Calculated properties

HSE06 predicts that Ti₃CrCN (Amm2) has a net magnetic moment of 0.16 μB/atom. TM gives GaAl₄N₂P₃ (I4̄m2) (+0.5% axial strain in the [001] direction) a volume of 15.6 Å³/atom. BEEF-vdW predicts that WRu₈ (I4/mmm) has a volume of 14.2 Å³/atom. MGGAC predicts that MoAsF₆ (R3̄) has a mean electron effective mass of 0.95 m_e. GFN1-xTB (tight binding) gives TiSSe (I2₁2₁2₁) (-1% axial strain in the [010] direction) (remark: doubtful: it relaxed to a cell whose proportions differ from the given one's by over 8%) a calculated band gap of 0.90 eV. TASK gives PICl₆ (P4̄2₁m) (under 4 GPa pressure) a median energy of the optical transitions of 9.775 eV. r2SCAN gives Ta₄Mo₃Ir (Pmmm) (+1.6% equibiaxial strain in (001)) a longest distance from Ta to its first shell of neighbours of 2.824 Å and a strain normal to the (001) plane of -1.571 %. SevenNet-0 (machine-learned potential) gives BaMgAu (P-62m) (remark: doubtful: it relaxed to a cell whose proportions differ from the given one's by over 8%) a shear modulus (Hill average) of 8.19 GPa, a Young's modulus (Hill average) of 22.36 GPa, an elastic constant C11 of 31.59 GPa, an elastic constant C12 of 22.12 GPa, an elastic constant C13 of 26.95 GPa and an elastic constant C33 of 42.88 GPa. r2SCAN+rVV10 predicts that Fe₃In₂Si₄ (Cmcm) (remark: doubtful: it includes the strain energy of another functional's geometry) has a formation energy of 0.04 eV/atom. HSE06 gives Ba₂STe (P4/nmm) a density of 4.222 g/cm³, a mean distance to the nearest neighbour of 3.083 Å, a lattice constant a of 5.567 Å, a lattice constant c of 11.02 Å and a mean distance from the S site to its 5 nearest neighbours of 2.983 Å. PBEsol gives FeCoPtPd (Pmmm) a lowest optical phonon at the zone centre (negative if imaginary) of 111.7 cm⁻¹. WC predicts that VRh (P4/mmm) (remark: doubtful: it includes the strain energy of another functional's geometry) has a formation energy of -0.37 eV/atom. r2SCAN gives Mn₃B (Pnma) (at the lattice parameters of Mn₃C) a density of states within about 0.4 eV of the Fermi level of 1.031 states/eV per atom. r2SCAN gives C₃O₂ (Cmce) (remark: doubtful: it includes the strain energy of another functional's geometry) a formation energy of -0.31 eV/atom. r2SCAN predicts that Zr2Ti2CN3 (R3m) (+2.4% uniaxial strain along [0001]) has a lattice constant a of 3.134 Å, a lattice constant c of 31.50 Å, a density of 6.177 g/cm³, a mean distance to the nearest neighbour of 2.205 Å, a shortest distance from Zr to its first shell of neighbours of 2.266 Å and a longest distance from Zr to its first shell of neighbours of 2.313 Å. LDA gives HfZrVSe₆ (R3) (remark: doubtful: it includes the strain energy of another functional's geometry) a formation energy of -1.06 eV/atom. LDA gives UGe2 (Cmmm) a density of states within about 0.2 eV of the Fermi level of 1.831 states/eV per atom, a spin polarisation near the Fermi level of 52.05 % and a largest spin moment on one atom of 1.283 μB. When it is measured, the ordered moment is 1.4 μB (orthorhombic, for U, quoted from earlier experiment). SevenNet-0 (machine-learned potential) gives PtCuO2 (R-3m) an elastic constant C44 of 44.75 GPa, a Poisson's ratio (Hill average) of 0.346, a longitudinal speed of sound in a polycrystal of 4.514 km/s, a transverse speed of sound in a polycrystal of 2.191 km/s and an elastic Debye temperature of 329.3 K. HSE06 predicts that Sr3Nb2TiO9 (P-3m1) has a volume of 12.6 Å³/atom. r2SCAN gives H6VO3F3 (R3m) a calculated band gap of 1.12 eV. MS1 gives β-GaS (P6₃/mmc) (+1.5% axial strain in the [112̄0] direction) a mean electron effective mass of 0.49 m_e. PBEsol predicts that Ti₄WCu₃ (P4/mmm) has a net magnetic moment of 0.23 μB/atom. TASK predicts that ScAl₃N₄ (P4̄3m) has a median energy of the optical transitions of 8.846 eV. RPA@r2SCAN gives RuRhNiCu (Cmm2) (remark: doubtful: it includes the strain energy of another functional's geometry) a formation energy of 0.27 eV/atom. PBEsol predicts that Ta₂MoGe₂Si₄ (C2) (under 6 GPa pressure) has a density of states within about 0.2 eV of the Fermi level of 0.322 states/eV per atom. SevenNet-0 (machine-learned potential) predicts that RbLiRhF6 (P312) has a formation energy of -2.19 eV/atom. PBEsol predicts that PdNi₅B₂ (Immm) has an elastic Debye temperature of 444.1 K. PBEsol gives CaC₂ (I4/mmm) (-1.2% equibiaxial strain in (110)) a volume of 15.2 Å³/atom. Experimentally, unstrained CaC2 (P-1) has a volume of 16.32 Å³/atom (diffraction). optB86b-vdW predicts that Ti₄SnC₂Se (P6̄m2) has a density of states within about 0.2 eV of the Fermi level of 0.461 states/eV per atom. PBEsol gives CaZn (Cmcm) a density of states within about 0.2 eV of the Fermi level of 0.814 states/eV per atom. WC gives Mo₂NiCo (P4/mmm) (at the lattice parameters of Mo₂RhCo) a net magnetic moment of 0.13 μB/atom. r2SCAN predicts that CsNaMgPb (Ama2) (-1.5% axial strain in the [001] direction) has a longest distance from Pb to its first shell of neighbours of 2.829 Å.